Calculated properties

C4H12Br4CuN2 in C2/c
functional: DFT-LDA
net spin moment: 0.0 μ_B/atom

Ni$_{2}$Pt$_{2}$CoMn in P2, No. 3
functional: GGA-PBEsol
net spin moment: 0.0 μ_B/atom

Co$_{4}$WTa$_{5}$ in P4/mmm, No. 123, in the unit cell of Ta$_{5}$WMo$_{4}$
functional: GAM
net spin moment: 0.7 μ_B/atom

RhCoNaF$_{6}$ in P312, No. 149
functional: HSE
net spin moment: 0.3 μ_B/atom

PtCo5Ni4 in P3m1
functional: TM
net spin moment: 1.1 μ_B/atom

IrUSb in F$\bar{4}$3m, No. 216
functional: HSE
net spin moment: 0.7 μ_B/atom

triiron boride (Fe$_{3}$B) in I$\bar{4}$2m, No. 121
functional: BLYP
net spin moment: 1.3 μ_B/atom

Co$_{3}$Ru in P4/mmm, No. 123, in the unit cell of MnCo$_{3}$
functional: vdW-DF2
net spin moment: 1.3 μ_B/atom

KMoOsO6 in P312
functional: r²SCAN
net spin moment: 0.3 μ_B/atom

TaCrPt6 in P-6m2
functional: HISS
net spin moment: 0.5 μ_B/atom

MgV2O5 in Cmcm, at 6 GPa
functional: r²SCAN
net spin moment: 0.2 μ_B/atom

Rh$_{2}$MnYLa in Pmmm, No. 47
functional: r²SCAN
net spin moment: 0.8 μ_B/atom

IrIn2BiO8 in Cmmm
functional: HSE
net spin moment: 0.2 μ_B/atom

Pt$_{5}$MnSb in P4/mmm, No. 123
functional: HSE
net spin moment: 0.7 μ_B/atom

Fe$_{2}$CoSi in Fm$\bar{3}$m, No. 225
functional: OFR2
net spin moment: 1.2 μ_B/atom
experimental value: saturation moment per atom = 1.3 μB (polycrystal, 1.8 K, SQUID saturation magnetization)

PtPdMnO$_{6}$ in P$\bar{3}$1c, No. 163, in the ferromagnetic phase
functional: LDA+U
net spin moment: 0.3 μ_B/atom

PdPt$_{2}$Ni$_{2}$Ru in I$\bar{4}$m2, No. 119
functional: GGA-PBEsol
remark: doubtful
net spin moment: 0.1 μ_B/atom

NiLi$_{2}$Br$_{5}$ in Cm, No. 8, biaxially strained by +0.8% in the (010) plane
functional: HSE
net spin moment: 0.0 μ_B/atom

CoCa$_{2}$PO$_{6}$ in Fm$\bar{3}$m, No. 225
functional: MS-B86bl
net spin moment: 0.4 μ_B/atom

Fe3Al in Fm-3m, +0.75% uniaxial strain along [110]
functional: PBEsol+SOC
net spin moment: 1.5 μ_B/atom
experimental value: unstrained Fe3Al (Fm-3m): saturation moment per atom = 1.3 μB

Ga$_{2}$Co$_{4}$TaMg in P4/mmm, No. 123
functional: OFR2
net spin moment: 0.2 μ_B/atom

In$_{4}$V in Im$\bar{3}$m, No. 229
functional: r²SCAN
net spin moment: 0.2 μ_B/atom

Pb$_{3}$SnZn$_{2}$Rh$_{8}$Fe$_{2}$ in I4/mmm, No. 139, +1.6% axial strain in the [001] direction
functional: r²SCAN
net spin moment: 0.5 μ_B/atom

MnCa$_{2}$O$_{3}$ in Immm, No. 71
functional: optB88-vdW+U
net spin moment: 0.0 μ_B/atom

ilmenite NiTiO3 in R-3
functional: LDA+U
net spin moment: 0.0 μ_B/atom
experimental value: saturation moment per atom = 0.446 μB (in a saturating field, 1.5 K, pulsed-field magnetisation)

U2OsC2 in I4/mmm
functional: DFT-LDA
net spin moment: 0.0 μ_B/atom

Cu$_{4}$Ti$_{3}$ in I4/mmm, No. 139
functional: GGA-PBEsol
net spin moment: 0.0 μ_B/atom

Fe3Si in Fm-3m, spins alternating (110) planes
functional: r²SCAN
net spin moment: 0.0 μ_B/atom
experimental value: Fe3Si (DO3, Fm-3m): saturation moment per atom = 1.2 μB (extrapolated to 0 K)

Nb$_{2}$FeS$_{6}$ in Cc, No. 9
functional: r2SCAN+D3(BJ)
net spin moment: 0.1 μ_B/atom

IrK$_{4}$S$_{4}$ in C2/m, No. 12
functional: HSE
remark: not the ground state
net spin moment: 0.3 μ_B/atom

PuIn3 in P4/mmm, +2.4% biaxial strain in the (001) plane
functional: MS0
remark: not the ground state
net spin moment: 0.0 μ_B/atom

CoAgCuAl in Pmmm, on the lattice of PtAgCuAl
functional: DFT-LDA
net spin moment: 0.0 μ_B/atom